Calculated properties

formula; symmetry; case; lab value; method; remark; mean atomic volume [Å3/atom]
GaAl3P3As; Pm; -; -; LDA; -; 20.6
ZrSn2S3Se3; P3m1; +0.5% biaxial strain in the (0001) plane; -; HSE06+D3(BJ); -; 23.2
Cd4HgSeTe4; I-4; -; -; PBEsol; -; 32.9
wurtzite mercury selenide; P6_3mc; -; HgSe (F-43m): volume = 28.15 Å³/atom (diffraction); Stillinger-Weber (force field); -; 28.1
GdPdZn2Al; Imm2; -; -; MACE-MPA-0 (machine-learned potential); -; 18.9
Cu4Hg2SiGeS8; Pm; -; -; HSE06; -; 19.9
Hf3In; Fmmm; -; -; vdW-DF3-opt1; -; 21.2
In4Sb3P; P-43m; -; -; r2SCAN; -; 32.6
Nb4InC2O; P-6m2; -; -; PBEsol; -; 13.4
Sn2PtS4Se2; C2/m; -0.5% biaxial strain in the (100) plane; -; r2SCAN+D3(BJ); -; 22.7
CsAcTeSe; R3m; +1% uniaxial strain along [11-20]; -; r2SCAN; -; 43.0
TaNb2Au6; R-3m; -; -; PET-MAD-S 1.6 (machine-learned potential); -; 17.2
Cd3Hg2SSe4; R3m; -; -; HISS; -; 27.9
Li3SbSe3S; Cm; -; -; rev-vdW-DF2; -; 24.6
V6GeSn5; P3m1; -; -; r2SCAN; doubtful; 24.6
LiRh2Sn; Fm-3m; -; -; GAM; -; 15.1
KAlSeTe; I212121; -; -; PBEsol; -; 31.8
Mg3Er; Fm-3m; -; -; r2SCAN; -; 24.3
FeCo3S4; I-42m; -; -; rVV10; -; 16.2
YScAg4; C2/m; -; -; SevenNet-0 (machine-learned potential); -; 20.6
MoN; P63/mmc; -1.2% biaxial strain in the (11-20) plane; unstrained MoN (P63mc): volume = 10.01 Å³/atom (diffraction); SevenNet-0 (machine-learned potential); -; 10.1
Rb2MnI5Br; I4mm; -; -; r2SCAN; -; 39.1
CaAgSCl; R3m; -; -; r2SCAN+rVV10; -; 23.8
InGaPSb; R3m; +2.4% uniaxial strain along [0001]; -; HSE06; -; 27.8